Calculated properties

When tetragonal molybdenum monoboride (MoB) (I41/amd, No. 141) is calculated with PBEsol, the N(E) within ~0.4 eV of E_F is 0.352 states/eV per atom.

We ran HSE06@PBE on a (11-20) film of GaAlP2 (about 8 Å thick ({110} on the underlying cubic axes)) and found that its computed band-gap energy is 2.0 eV.

We ran HSEsol on ilmenite (TiFeO3) and found that its maximum site-projected spin moment is 3.468 Bohr magnetons. Experimentally, TiFeO3 (R-3) has an ordered moment of 4 μB (for Fe, approximate, neutron diffraction).

We ran MACE-MPA-0 (machine-learned potential) on monoclinic ZnCdGeSiO6 (Pc, No. 7) and found that its V/N is 10 Å³/atom.

When a 2D sheet of WTeSe is calculated with r²SCAN (remark: doubtful), the ionization potential is 4.6 eV.

We ran PET-OMat-S (machine-learned potential) on Y3ThP8 (Pm) (remark: doubtful: the cell and its end members may not have kept one structure) and found that its enthalpy of mixing ΔH_mix from the Pnma end members ThP2 and YP2 is 30.53 meV per atom.

When the (110) surface of Fe2NiSi (F-43m) (7.9 Å film) is calculated with PBEsol, the magnetic moment per atom is 1.2 μ_B/atom.

We ran r2SCAN+rVV10 on Se_{S} in orthorhombic CuBiSCl2 (Cmcm, No. 63) (site fraction 1/6) (remark: doubtful: it includes the strain energy of another functional's geometry) and found that its substitution energy is 0.2 eV.

When B_{C} (site 3 of 3) in 6H-silicon carbide (site fraction 1/24) is calculated with MACE-MPA-0 (machine-learned potential), the substitution energy is 1.7 eV.

We ran r²SCAN on Mn_{Ni} in trigonal V3Co2NiSi3 (P3m1, No. 156) (site fraction 1/4) (remark: doubtful: it includes the strain energy of another functional's geometry) and found that its substitution energy is 0.3 eV.

When a 2D sheet of Ga4Te2SeS is calculated with PBE (remark: doubtful), the ionization potential is 5.5 eV.

When a neutral Sn vacancy in Ag6ZnSn (Pmm2) (32-atom cell, from the pure elements) is calculated with SCAN (remark: doubtful: it includes the strain energy of another functional's geometry), the ΔE_f is 0.7 eV.

We ran PET-OMat-S (machine-learned potential) on monoclinic CsSc3Au2Te6 (C2/m, No. 12) and found that its wavenumber of the lowest-lying optical phonon at the Brillouin zone centre (negative if imaginary) is -29.97 cm^-1.

We ran PBEsol on W_{Zr} (next to 6 Ge and 4 Si) in monoclinic ZrTiSi2Ge2 (P2, No. 3) (site fraction 1/4) and found that its substitution energy is 1.2 eV.

We ran LDA on the (110) face of orthorhombic WMoSi4 (Imma, No. 74) (7.8 Å slab) and found that its computed band-gap energy is 0.0 eV.

We ran MACE-MPA-0 (machine-learned potential) on the (100) surface of MgZnO2 (C2/m) (12.9 Å film) and found that its surface energy γ is 0.7 J/m^2.

When BiSbSe2Te (R3m) is calculated with r2SCAN0, the computed largest spacing between adjacent energy levels near the Fermi level is 1.683 eV and the computed E_LUMO − E_HOMO is 1.683 eV. In the lab, BiSbSe2Te (tetradymite solid solution, R-3m) shows a band gap of 0.3 eV (77 K, scanning tunneling spectroscopy).

When a 2D sheet of LaLuTe6 is calculated with PBE (remark: doubtful), the N(E) within ~0.4 eV of E_F is 0.269 states/eV per atom.

When Tl6TaNbS4Se4 (Cmm2) is calculated with HSE06@PBE, the computed band-gap energy is 2.6 eV.

We ran r²SCAN on the (100) face of monoclinic TaW2Si6 (C2/m, No. 12) (7.9 Å slab) and found that its N(E) within ~0.2 eV of E_F is 0.519 states/eV per atom.

When the (11-20) face of wurtzite indium phosphide (P63mc, No. 186) (6.3 Å slab) is calculated with PBE, the E_vac − E_CBM is 4.2 eV. Measurements on InP (zinc blende, F-43m) find an electron affinity of 4.38 eV (300 K).

When α-zirconium is calculated with AM05, the N(E) within ~0.4 eV of E_F is 1.054 states/eV per atom.

When cubic BaZrO3 (Pm-3m) is calculated with PBE, the lattice parameter a is 4.228 Å, the D_calc is 6.075 g/cm^3, the mean nearest-neighbour distance is 2.289 Å and the mean bond length at the Ba site for 12-fold coordination is 2.990 Å. In the lab, it shows a = 4.192 Å (cubic perovskite, powder, 300 K, X-ray diffraction) and a density of 6.26 g/cm³ (cubic, theoretical density).

We ran PBEsol on trigonal SrInAs (P3m1, No. 156) (remark: doubtful) and found that its static dielectric constant κ is 20.

We ran PBE0@PBE on a 2D sheet of monoclinic hafnium trisulfide (HfS3) (P21/m, No. 11) (2-layer) and found that its E_vac − E_CBM is 4.1 eV.

We ran PBE on Ge substituting for Ga (next to 1 As and 3 P) in Ga4AlP3As2 (Imm2) (25% Ge) and found that its lattice parameter a is 3.987 Å, its unit-cell parameter b is 19.92 Å, its lattice parameter c is 5.638 Å, its mean dopant–neighbour distance over the 4 closest atoms is 2.473 Å and its ΔV_atom/V_atom is 1.913 %.

When the (11-20) face of WC-type niobium nitride (4.4 Å slab) is calculated with PBE, the electron work function is 3.8 eV. In the lab, NbN (phase not stated) shows a work function of 3.92 eV.

When neutral V_{Zr} in hexagonal ZrTaNb2N4 (P-6m2, No. 187) (periodic cell with 32 atoms) is calculated with r²SCAN, the mean radial shift ⟨Δr⟩ of the defect's first neighbours (negative if inward) is 0.037 Å and the maximum host-atom displacement is 0.056 Å.

We ran PBEsol on rhombohedral MgZnGe2O6 (R3, No. 146) and found that its elastic stiffness constant C33 is 270.6 GPa, its elastic stiffness constant C44 is 55.62 GPa, its highest zone-center phonon frequency of the computed cell is 680.3 cm^-1, its Poisson's ratio (Voigt–Reuss–Hill average) is 0.303, its isotropic aggregate V_P is 7.148 km s⁻¹ and its shear sound speed (polycrystalline) is 3.803 km s⁻¹.

When the (010) face of orthorhombic InAl2P3 (Imm2, No. 44) (11.9 Å slab) is calculated with PBE, the E_vac − E_CBM is 4.4 eV.

When Hf2TiS6 (C2/m) is calculated with r2SCAN+D3(BJ), the electron band mass is 0.74 m_e.

When rutile-type palladium(II) fluoride is calculated with vdW-DF-cx (remark: doubtful: it includes the strain energy of another functional's geometry), the heat of formation is -1.1 eV/atom. In experiments on it, the formation enthalpy is -495 kJ/mol (at 298 K, by solution calorimetry).